Calculated properties

| Compound | Symmetry | Case | Theory | Remark | Result | lab value |
|---|---|---|---|---|---|---|
| lanthanum disilicate | P2_1/m, no. 11 | - | r2SCAN | - | low-frequency dielectric constant 11 | - |
| germanium carbide | P6_3/mmc, no. 194 | - | LDA | - | V/N 15 A^3/atom | - |
| Ce3ZrO8 | C2/c, no. 15 | - | SevenNet-0+D3(BJ) (machine-learned potential) | - | E_form -3.5 eV per atom | - |
| AuCu3Sn4 | P2/m | +1.5% biaxial strain in the (001) plane, other dimensions held | PBEsol | - | D(E) averaged from about 0.2 eV below to about 0.2 eV above EF 0.336 states/eV per atom; mean in-plane stress σ∥ (positive = tensile) 2.799 GPa | - |
| W2MoReS8 | P3m1, no. 156 | +1.2% uniaxial strain along [11-20] | PBE+D3(BJ) | - | D(E) averaged from about 0.4 eV below to about 0.4 eV above EF 0.253 states/eV per atom; strain energy 1.381 meV/atom; applied uniaxial stress (σ > 0 for tension) 2.060 GPa | - |
| CdV2B2O7 | R-3c, no. 167 | - | PBE+U | - | magnetization M 0.0 Bohr magnetons per atom | - |
| ScIn2P2As | P-6m2, no. 187 | - | PBE+D3(BJ) | - | E_form -0.2 eV per atom | - |
| O3-type NaRuO2 | - | -3% uniaxial strain along [0001] | RPBE | - | largest local magnetic moment (spin contribution) 0.814 μB | - |
| Mg3PAs | Cmme, no. 67 | -2.4% uniaxial strain along [001] | PET-OMAD-S+D3(BJ) (machine-learned potential) | - | V/N 21 A^3/atom | - |
| Zr2MoHfSi4 | Pm, no. 6 | - | PET-OMat-S (machine-learned potential) | - | V/N 17 A^3/atom | - |
| InGaAlP3 | Imm2, no. 44 | +2% biaxial strain in the (001) plane | PBE | - | strain energy 5.972 meV/atom; mean in-plane stress σ∥ (positive = tensile) 2.112 GPa | - |
| CuAu-ordered GaAlN2 | - | - | r²SCAN+D3(BJ) | - | calculated bandgap energy 3.5 eV | - |
| SnGeN2 | Ima2 | -1.5% biaxial strain in the (001) plane | PBEsol | - | hole conductivity effective mass (directional harmonic mean) 0.567 m₀; strain energy 5.078 meV/atom; mean in-plane stress σ∥ (positive = tensile) -3.852 GPa | - |
| Si2GeSn | P-4m2, no. 115 | +2.4% biaxial strain in the (001) plane | PBE | - | strain energy 9.656 meV/atom; mean in-plane stress σ∥ (positive = tensile) 2.480 GPa | - |
| NiSe | P42/mmc | - | PET-OMat-S (machine-learned potential) | - | V/N 19 A^3/atom | NiSe (P63/mmc): volume = 15.55 Å³/atom (diffraction) |
| Cd2Mg3Se3Te2 | R3m, no. 160 | - | PBEsol | - | mass density 4.444 g/cm^3; average nearest-neighbor distance 2.644 Å; unit-cell parameter a 4.374 Å; c-axis lattice parameter 53.43 Å; average of the 4 shortest interatomic distances from the Mg site 2.657 Å | - |
| Ge7Si3 | R3m, no. 160 | +0.8% biaxial strain in the (10-10) plane | GFN1-xTB (tight binding) | doubtful: the gap is so narrow that the bands may be inverted | hole conductivity effective mass (directional harmonic mean) 0.093 m₀ | - |
| NbCr3C4 | C2/m, no. 12 | spins ferromagnetic | PBE | - | D(E) averaged from about 0.4 eV below to about 0.4 eV above EF 0.660 states/eV per atom; spin polarization P close to the Fermi level 33.23 %; largest local magnetic moment (spin contribution) 1.642 μB | - |
| cesium peroxide | Immm, no. 71 | - | SevenNet-l3i5 (machine-learned potential) | without LO-TO splitting | highest optical phonon frequency at Γ 792 cm^-1 | highest zone-centre phonon = 742 cm⁻¹ (by Raman scattering) |
| RuCo3 | R-3m, no. 166 | -3% biaxial strain in the (0001) plane, other dimensions held | PBE | - | magnetization M 1.0 Bohr magnetons per atom | - |
| Pb2HfTiO6 | R3m, no. 160 | - | MACE-MPA-0 (machine-learned potential) | - | E_form -2.6 eV per atom | - |
| Na4IrO4 | I4/m | -3.6% uniaxial strain along [110] | SevenNet-0 (machine-learned potential) | - | V/N 14 A^3/atom | - |
| MgZn3O4 | P3m1 | +0.5% biaxial strain in the (0001) plane | PBE | - | V/N 12 A^3/atom | - |
| V3GeN | Cmcm, no. 63 | at 10 GPa | LDA | - | calculated bandgap energy 0.0 eV | - |
| MnSbS2Br | C2/m, no. 12 | spins ferromagnetic | PBE | - | magnetization M 1.0 Bohr magnetons per atom | - |
| As2RuFeO6 | R3m | - | RPBE | - | magnetization M 0.5 Bohr magnetons per atom | - |
| m-zirconia | - | -2.25% biaxial strain in the (010) plane | AM05 | - | CBM effective mass 1.20 m₀ | - |
| Si2GeO6 | C2, no. 5 | -0.5% uniaxial strain along [010] | PBE | - | V/N 13 A^3/atom | - |
| Fe3PdPt3Ni5 | Pmmm | - | EAM (force field) | doubtful: it relaxed to a cell whose proportions differ from the given one's by over 8% | Hill-averaged shear modulus GH 48.06 GPa; Hill-averaged Young's modulus 132.2 GPa; Poisson's ratio (Voigt–Reuss–Hill average) 0.375; polycrystalline longitudinal sound velocity 4.276 km s⁻¹; aggregate shear-wave velocity VS 1.911 km s⁻¹; elastic Debye temperature θD 279.4 K | - |
| Cr3SiP | P-42_1m, no. 113 | - | PBEsol | - | D(E) averaged from about 0.2 eV below to about 0.2 eV above EF 0.618 states/eV per atom; spin polarization P close to the Fermi level 48.73 %; largest local magnetic moment (spin contribution) 1.317 μB | - |
| Zn2SSe | P3m1, no. 156 | at 2 GPa | PBEsol | - | minimum optical phonon frequency ω_min at the Γ point (imaginary modes negative) 57.15 cm^-1; mean electronic dielectric constant ε∞ 6.581 | - |
| FeMn3 | Pm-3m, no. 221 | - | PET-OMat-S (machine-learned potential) | - | V/N 11 A^3/atom | - |